DFT results

With r2SCAN meta-GGA, we obtain for Hf15Ti47TaSi [Pm] a mean atomic volume of 18.4 Å³/atom.

In the lab, SnSe2 (P-3m1) shows a volume of 25.73 Å³/atom (diffraction). With r²SCAN+rVV10, we obtain for SnSe2 [Fd-3m] a mean atomic volume of 26.6 Å³/atom.

Calculations on Y2TiO5 [C2/c] with r²SCAN+rVV10 yield a mean atomic volume of 12.9 Å³/atom.

With r2SCAN meta-GGA, we obtain for LiMgSbO4 [P4122] a mean atomic volume of 11.2 Å³/atom.

Calculations on La12PuW5O36 [P-1] with r2SCAN meta-GGA yield a mean atomic volume of 15.7 Å³/atom.

With r²SCAN+rVV10, we obtain for Rh2Ge3Te3 [R-3] a mean atomic volume of 22.5 Å³/atom.

With HSE06 hybrid DFT, we obtain for K3MoO5 [P4/nmm] a mean atomic volume of 20.7 Å³/atom.

Calculations on Cs8Ta7ReSi8S40 [P1] with HSEsol yield a mean atomic volume of 25.8 Å³/atom.

Calculations on MnAs2O4 [C2] with r²SCAN+U yield a mean atomic volume of 15.6 Å³/atom.

As measured, SbAsO4 (P21/m) has a volume of 14.65 Å³/atom (diffraction). Calculations on SbAsO4 [P21/m] with r²SCAN+D4 yield a mean atomic volume of 14.8 Å³/atom.

With r2SCAN meta-GGA, we obtain for Na2Ti5O10 [Cmcm] a mean atomic volume of 12.7 Å³/atom.

With DFT (PBEsol), we obtain for BaIrTe2 [P4/nmm] a mean atomic volume of 29.1 Å³/atom.

With HSE06+D3, we obtain for Sr3YbCl8 [Pm-3m] (no spin) a mean atomic volume of 26.7 Å³/atom.

Calculations on RbSc15O4 [P-6m2] with DFT (PBEsol) yield a mean atomic volume of 19.1 Å³/atom.

Calculations on BaMgPF [P4/nmm] with r2SCAN meta-GGA yield a mean atomic volume of 22.1 Å³/atom.

With revTPSS, we obtain for Mg3Hf4ZrN8 [P-4m2] a mean atomic volume of 11.3 Å³/atom.

Calculations on SmAgTe2 [Pnma] with r²SCAN+rVV10 yield a mean atomic volume of 28.6 Å³/atom.

Calculations on Ti4SiB6 [Cmmm] with r2SCAN meta-GGA yield a mean atomic volume of 9.5 Å³/atom.

Calculations on Sc4Hf11NbN16 [P4/mmm] with DFT-LDA yield a mean atomic volume of 11.0 Å³/atom.

Calculations on Ta4Ni2Pt3 [Immm] with r2SCAN meta-GGA yield a mean atomic volume of 15.1 Å³/atom.

Calculations on BiMg16Si7O31F [R3m] with r²SCAN0 yield a mean atomic volume of 9.6 Å³/atom.

With DFT (PBEsol), we obtain for Pt2In3Pb [Pn-3m] a mean atomic volume of 22.5 Å³/atom.

Calculations on Ca2NiPdGe2 [P-4m2] with r2SCAN meta-GGA yield a mean atomic volume of 20.2 Å³/atom.

Calculations on PbYO2 [R-3m] with r2SCAN meta-GGA yield a mean atomic volume of 18.3 Å³/atom.

Calculations on Na2Sr2(O2)3 [C2/m] with HSEsol yield a mean atomic volume of 13.2 Å³/atom.

With DFT (PBEsol), we obtain for Ti2TaIn2C2 [R-3m] a mean atomic volume of 14.9 Å³/atom.

With r²SCAN+rVV10, we obtain for TiNb2S9 [P21/m] a mean atomic volume of 18.9 Å³/atom.

In experiments on PbO2 (P42/mnm), the volume is 13.87 Å³/atom (diffraction). With r2SCAN meta-GGA, we obtain for PbO2 [P-1] a mean atomic volume of 14.5 Å³/atom.

With r2SCAN meta-GGA, we obtain for W14Os3Ir15 [P21/m] a mean atomic volume of 14.8 Å³/atom.

With r2SCAN meta-GGA, we obtain for Ba3Hf3O6(BO3)2 [P-62m] a mean atomic volume of 14.2 Å³/atom.

With r²SCAN+rVV10, we obtain for PbThCl6 [P-31c] a mean atomic volume of 31.1 Å³/atom.

Experimentally, Ba2YCu3O7 (Pmmm) has a volume of 13.24 Å³/atom (diffraction). With r2SCAN meta-GGA, we obtain for YBCO (Ba2YCu3O7) a mean atomic volume of 13.2 Å³/atom.